Computed values

Ag3LiI4 (space group P-43m, No. 215) by HSE06, on r²SCAN+rVV10's cells => HSE06 gap's slope with pressure 25.9 meV per GPa
TaON (space group P4/nmm, No. 129) by DFT-r2SCAN => volume 12 Å³ per atom [experiment: TaON (P21/c): volume = 10.66 Å³/atom (diffraction)]
Ti2InC (space group P63/mmc) by r²SCAN+rVV10 => density 6.21 g/cm³, energy above competing phases -41 meV/atom, cohesive energy 5.86 eV/atom, states at Fermi level 0.28 per eV per atom [experiment: density = 6.2 g/cm³ (theoretical density from lattice parameters)]
Ni3SrO6 (space group Cm, No. 8) by r²SCAN+rVV10 => net moment 0.0 μB per atom
Sr2CoB2O7 (space group P-421m) by DFT-r2SCAN => energy of formation -2.5 eV per atom
Mn2NiO4 (space group Fdd2, No. 43) by r²SCAN+U => density 5.13 g/cm³
InLi2O2F (space group Pmmn, No. 59) by DFT-HSE06 => calculated band gap 4.3 eV
W4VSi2B (space group I4/mcm, No. 140) by DFT-r2SCAN => net moment 0.0 μB per atom
Cu2DySi2 (space group I4/mmm, No. 139) by DFT-r2SCAN => density of Dy d states at the Fermi level 0.36 per eV per Dy atom
LiCoPO4F (space group P-1, No. 2) by DFT-r2SCAN => volume 10 Å³ per atom
ZnAg2Gd (space group Fm-3m, No. 225) by DFT-r2SCAN => energy of formation -0.2 eV per atom
ScLuO3 (space group Ibca, No. 73) by DFT-HSE06 => net moment 0.0 μB per atom
Pd2IrCo2 (space group Immm, No. 71) by DFT-r2SCAN => net moment 1.1 μB per atom
LuTlRb2Br6 (space group Fm-3m, No. 225) by r²SCAN+rVV10 => energy of formation -1.8 eV per atom
Fe3OHCl5 (space group Cm, No. 8) by r²SCAN+rVV10 => largest atomic moment 3.42 μB, magnetisation 0.00 T, lead of parallel spins over the best other order -1.2 meV per magnetic atom
RhV7 (space group Im-3m, No. 229) by DFT-r2SCAN => energy of formation -0.2 eV per atom
Hf2NaN3 (space group Cmc21, No. 36) by DFT-PBE => energy of formation -1.3 eV per atom
YLi5O4 (space group C2/m, No. 12) by r²SCANh => calculated least direct gap 6.06 eV, density 3.24 g/cm³, energy above competing phases 43 meV/atom
Ru3As4Te2 (space group P21/c, No. 14) by r²SCAN+rVV10 => density 8.47 g/cm³, energy above competing phases 6 meV/atom, cohesive energy 4.62 eV/atom
MoBrF2 (space group I41/amd) by r²SCAN+U => largest atomic moment 1.72 μB, magnetisation 0.00 T, lead of parallel spins over the best other order -37 meV per magnetic atom
(C4H4N2)(C2Br4) (space group P21/c, No. 14) by r²SCAN+rVV10 => net moment 0.0 μB per atom
LiVI3 (space group R3c) by r²SCAN+rVV10 => volume 29 Å³ per atom
Cr2CaTe4 (space group Imma, No. 74) by DFT-r2SCAN => volume 29 Å³ per atom
LiLuPb (space group Pnma) by DFT-r2SCAN => energy of formation -0.6 eV per atom